Simulation summary

With r²SCAN, we obtain for HfTiInN in P-3m1 a volume of 15.6 Å3/atom.

Calculations on In₂MgLi in No. 139 with PBEsol yield a volume of 21.0 Å3/atom.

Calculations on SnSrS₂ in No. 6 with r2SCAN+rVV10 yield a volume of 25.2 Å3/atom.

With r2SCAN+rVV10, we obtain for Bi₂SeS₂ in No. 164 a volume of 27.5 Å3/atom.

Calculations on SnBaTeS in No. 99 with r2SCAN+rVV10 yield a volume of 34.5 Å3/atom.

With r2SCAN+rVV10, we obtain for InLi₅O₄ in No. 12 a volume of 9.0 Å3/atom.

With r²SCAN, we obtain for BiO(HCO₂) in No. 11 a volume of 12.1 Å3/atom.

Calculations on RhPb2 in Fm-3m with r²SCAN yield a volume of 24.1 Å3/atom. Measurements on RhPb2 (I4/mcm) find a volume of 21.64 Å³/atom (diffraction).